DFT results

pyrite-type RuS2 [Pa-3] was studied in r2SCAN meta-GGA, where its elastic constant (C11) equals 430 GPa, its elastic constant (C12) equals 59.4 GPa and its elastic constant (C44) equals 105 GPa.
Within r²SCAN+U, Cu2O6RhTe [P-1, no. 2] is found to have an electrons per atom (filled shells, Cu 3d) of 9.5, a band centre from the valence band top (filled shells, Cu 3d) of -2.84 eV, an electrons per atom (filled shells, Rh 4d) of 7.3, a band centre from the valence band top (filled shells, Rh 4d) of -2.46 eV, an electrons per atom (filled shells, Te 5s) of 0.8 and a band centre from the valence band top (filled shells, Te 5s) of -10.35 eV.
NbPd4Ta [Pmmm, no. 47] was studied in r2SCAN meta-GGA, where its bulk modulus equals 217 GPa.
Cl3CrFRb2 [Immm, no. 71] was studied in r²SCAN+U+rVV10, where its electron density of states mass equals 3.0 m_e, its effective density of conduction states at 300 K equals 1.3e+20 per cm³, its distance to the next conduction band of its spin equals 1.77 eV, its hole mass equals 2.1 m_e, its hole density of states mass equals 8.0 m_e and its effective density of valence states at 300 K equals 5.6e+20 per cm³.
Within r2SCAN meta-GGA, As4Rh6Y [P-6m2, no. 187] is found to have an interband ε2 (0.5 eV) of 45, an interband ε2 (0.75 eV) of 27, an interband ε2 (1 eV) of 19, an interband ε2 (1.25 eV) of 21, an interband ε2 (1.5 eV) of 21 and an interband ε2 (2 eV) of 22.
Within r2SCAN meta-GGA, Cu2Pd5Ti [I4/mmm, no. 139] is found to have a reflectance (450 nm) of 68 %, a reflectance (550 nm) of 69 %, a reflectance (633 nm) of 67 % and a reflectance (650 nm) of 67 %.
Within r2SCAN meta-GGA, C2CaCrFe [I-4m2, no. 119] is found to have a resistivity times mean free path along worst axis of 66.1 ×10⁻¹⁶ Ω m².
Within r²SCAN+rVV10, CuH2O6PbS [P21/m, no. 11] is found to have a volume of 11.1 Å³/atom. Measurements on it find a volume of 11.35 Å³/atom (diffraction).
Within r2SCAN meta-GGA, CrPd5Te [P4/mmm, no. 123] is found to have a formation energy of -0.22 eV/atom.
Within r²SCAN shifted to the HSE06 gap, B15Bi2K7O30Pb [R32, no. 155] is found to have a refractive index at 589 nm (across c) of 1.64 and a refractive index at 589 nm (along c) of 1.66.
AsCaRh [I41md, no. 109] was studied in r2SCAN meta-GGA, where its permittivity at 633 nm (ε1) equals -3.3 and its permittivity at 633 nm (ε2) equals 14.
HfCu4Al8 [I4/mmm] was studied in r2SCAN meta-GGA, where its formation energy equals -0.25 eV/atom.
Al4FeNi2 [R-3m, no. 166] was studied in r2SCAN meta-GGA, where its net magnetic moment equals 0.00 μB/atom.
CaPtSi2Zn [I-4m2, no. 119] was studied in r2SCAN meta-GGA, where its permittivity at 633 nm (ε1) equals 4.4 and its permittivity at 633 nm (ε2) equals 9.9.
CHfTeZr [R3m, no. 160] was studied in r2SCAN meta-GGA, where its reflectance (450 nm) equals 37 %, its reflectance (550 nm) equals 41 %, its reflectance (633 nm) equals 44 % and its reflectance (650 nm) equals 45 %.
Within r²SCAN+U, SrFe2(PO4)2·2H2O [C2/m] is found to have a mean Bader basin volume (Sr) of 17.4 Å³, a mean Bader basin volume (Fe) of 9.4 Å³, a mean Bader basin volume (H) of 1.5 Å³, a mean Bader basin volume (P) of 2.8 Å³ and a mean Bader basin volume (O) of 14.2 Å³.
Within r2SCAN meta-GGA, Hf3Zn [Pm-3m, no. 221] is found to have a shear modulus of 56.5 GPa, a Young's modulus of 144 GPa, a Poisson ratio of 0.28, a density of 12.6 g/cm³, a hydrostatic bulk modulus of 108 GPa and a universal anisotropy index of 0.12.
(PH4)(HI2) [Cm] was studied in r²SCAN+rVV10, where its electron density of states mass equals 1.0 m_e, its effective density of conduction states at 300 K equals 2.5e+19 per cm³, its distance to the next conduction band equals 0.56 eV, its hole mass equals 1.9 m_e, its hole density of states mass equals 7.3 m_e and its effective density of valence states at 300 K equals 5e+20 per cm³.
Gd3WO6(BO3) [P63] was studied in r2SCAN meta-GGA, where its nearest neighbours (B–O) equals 1.37 Å, its nearest neighbours (W–O) equals 1.87 Å and its nearest neighbours (Gd–O) equals 2.28 Å.
Ca4Pd3Pt [P4/mmm, no. 123] was studied in r2SCAN meta-GGA, where its interband ε2 (3 eV) equals 5.2 and its interband ε2 (5 eV) equals 3.5.
Ba5Ca5Sr [P-6m2, no. 187] was studied in r2SCAN meta-GGA, where its largest spin moment within a sphere equals 0.19 μB.
Within r2SCAN meta-GGA, Cu4SnZn [F-43m, no. 216] is found to have an electrons per atom (filled shells, Sn 5p) of 3.4 and a band centre from the Fermi level (filled shells, Sn 5p) of -3.85 eV.
Pd3Zn2Al2 [R-3m] was studied in r2SCAN meta-GGA, where its colour CIELAB (L*) equals 89, its colour CIELAB (a*) equals -2, its colour CIELAB (b*) equals 15 and its colour CIELAB (C*) equals 15.
Ca2Si4YZn4 [Immm, no. 71] was studied in r2SCAN meta-GGA, where its field gradient Vzz (Ca) equals 0.68 ×10²¹ V/m², its field gradient's asymmetry (Ca) equals 0.87, its quadrupole coupling size (Ca) equals 0.676 MHz, its highest NQR line (Ca) equals 0.133 MHz, its field gradient Vzz (Y) equals -1.86 ×10²¹ V/m² and its field gradient's asymmetry (Y) equals 0.46.
RbSe2SiTeTl [C2/m, no. 12] was studied in r²SCAN+rVV10, where its electrons per atom (filled shells, Te 5s) equals 1.8, its band centre from the valence band top (filled shells, Te 5s) equals -10.55 eV, its electrons per atom (filled shells, Te 5p) equals 4.4, its band centre from the valence band top (filled shells, Te 5p) equals -2.14 eV, its electrons per atom (filled shells, Se 4p) equals 4.7 and its band centre from the valence band top (filled shells, Se 4p) equals -1.88 eV.
Within r2SCAN meta-GGA, AlFe2Mo [Fm-3m, no. 225] is found to have a log moment slope with log volume of 2.36 and a hydrostatic bulk modulus of 151 GPa.
Cr3Rh5 [Amm2, no. 38] was studied in r2SCAN meta-GGA, where its elastic constant (C44) equals 122 GPa, its elastic constant (C55) equals 76.7 GPa and its elastic constant (C66) equals 94.1 GPa.
Within r2SCAN meta-GGA, B2GaRh5Zn2 [P4/mbm, no. 127] is found to have a mean Bader charge (Rh) of -0.42 e, a mean Bader charge (Zn) of 0.67 e, a mean Bader charge (Ga) of 0.51 e and a mean Bader charge (B) of 0.11 e.
Within r2SCAN meta-GGA, gadolinium monophosphide [Fm-3m, no. 225] is found to have a bulk modulus of 85 GPa.
Within r2SCAN meta-GGA, In3Mg12Rh [P4/mmm, no. 123] is found to have a reflectance (450 nm) of 77 %, a reflectance (550 nm) of 78 %, a reflectance (633 nm) of 80 % and a reflectance (650 nm) of 81 %.
Within r2SCAN meta-GGA, NbRu4Zr3 [Pmmm, no. 47] is found to have a plasma frequency of 4.42 eV, a rms Fermi velocity of 4.96 ×10⁵ m/s, a resistivity times mean free path of 14.3 ×10⁻¹⁶ Ω m², a lowest plasma frequency of 3.48 eV, a highest plasma frequency of 4.89 eV and a resistivity times mean free path along best axis of 11.6 ×10⁻¹⁶ Ω m².
Na4Sc3Se8V [R-3m, no. 166] was studied in r2SCAN meta-GGA, where its field gradient Vzz (Sc) equals 0.30 ×10²¹ V/m², its field gradient's asymmetry (Sc) equals 0.64, its quadrupole coupling size (Sc) equals 1.62 MHz, its highest NQR line (Sc) equals 0.332 MHz, its field gradient Vzz (V) equals 7.03 ×10²¹ V/m² and its field gradient's asymmetry (V) equals 0.24.